Zn2Ca7N10 (I4/mmm) by DFT (r2SCAN) => formation energy -0.7 eV per atom
KAs2BrCl6 (Cmc21) by r2SCAN+rVV10 => formation energy -1.1 eV per atom
elpasolite cesium sodium yttrium fluoride (Fm-3m) by PBE0 => formation energy -3.5 eV per atom
AuKI3 (P21/c), spin-restricted by r2SCAN+rVV10 => formation energy -0.7 eV per atom
rubidium disilicate (P21/c) by r2SCAN+rVV10 => formation energy -2.7 eV per atom; vs experiment: Rb2Si2O5 (phase not stated): formation enthalpy -564.7 kcal/mol (single crystal, 298 K)
cubic perovskite CsHgF3 (Pm-3m) by PBE0 => formation energy -2.1 eV per atom
FeB-type hafnium monoboride by DFT-PBE => formation energy -0.7 eV per atom; vs experiment: HfB (phase not stated): formation enthalpy -47 kcal/mol (298 K)
TaMo3B2C2 (Amm2) by DFT (r2SCAN) => formation energy -0.5 eV per atom
Mn4NaAsSe3 (P1) by r2SCAN+rVV10 => formation energy -0.8 eV per atom
LiCo2P2O8 (C2) by r2SCAN+U => formation energy -2.1 eV per atom
NaGd2AsS2 (P-3m1) by DFT-PBE => formation energy -1.7 eV per atom
calcium hexafluorozirconate (P21/m) by r2SCAN+rVV10 => formation energy -4.2 eV per atom
WBeCa2O6 (I4/m) by hybrid DFT (HSE06) => formation energy -2.6 eV per atom
delta′-niobium nitride by DFT (r2SCAN) => formation energy -1.3 eV per atom; vs experiment: NbN (ε, hexagonal, P63/mmc): formation enthalpy -234 kJ/mol
Ni2Nb3MgB4 (Pmmm) by DFT-PBE => formation energy -0.6 eV per atom
Na2Te7 (R-3) by r2SCAN+rVV10 => formation energy -0.3 eV per atom
CaFe2O2S2 (C2/c) by DFT (r2SCAN) => formation energy -1.6 eV per atom
NBBF (C2) by r2SCAN+rVV10 => formation energy -3.0 eV per atom
NaMgFeF6 (Imma) by r2SCAN+U => formation energy -3.1 eV per atom
V4Al2O13 (C2/m) by DFT-PBE => formation energy -2.5 eV per atom
K3O(NO2) (I4cm) by DFT-PBE => formation energy -1.0 eV per atom
ZnNiCo3O8 (R3m) by r2SCAN+U => formation energy -1.1 eV per atom
cubic double perovskite TaScBa2O6 by DFT-PBE => formation energy -3.2 eV per atom
calcium cyanamide (P3121) by DFT (r2SCAN) => formation energy -0.9 eV per atom; vs experiment: CaCN2 (R-3m): formation enthalpy -84 kcal/mol (298 K)
LaMn2BiO (Cmcm) by r2SCAN+rVV10 => formation energy -1.5 eV per atom
GaLa2Ge2 (Cmcm) by DFT-PBE => formation energy -0.8 eV per atom
cobalt oxyhydroxide (R3m) by r2SCAN+U => formation energy -1.2 eV per atom
IrGd (Fm-3m) by DFT (r2SCAN) => formation energy -0.4 eV per atom
Rh3LaB2 (P6/mmm) by DFT-PBEsol => formation energy -0.7 eV per atom
HfSr2O4 (Pbam) by DFT (r2SCAN) => formation energy -3.4 eV per atom
Eu2PBr2 (P-3m1) by DFT (r2SCAN) => formation energy -1.9 eV per atom
tin telluride (Pnma) by HSEsol => formation energy -0.3 eV per atom; vs experiment: SnTe (Fm-3m): formation enthalpy -60.6 kJ/mol (give or take 0.043, at 298 K, by mass spectrometry of the vapour)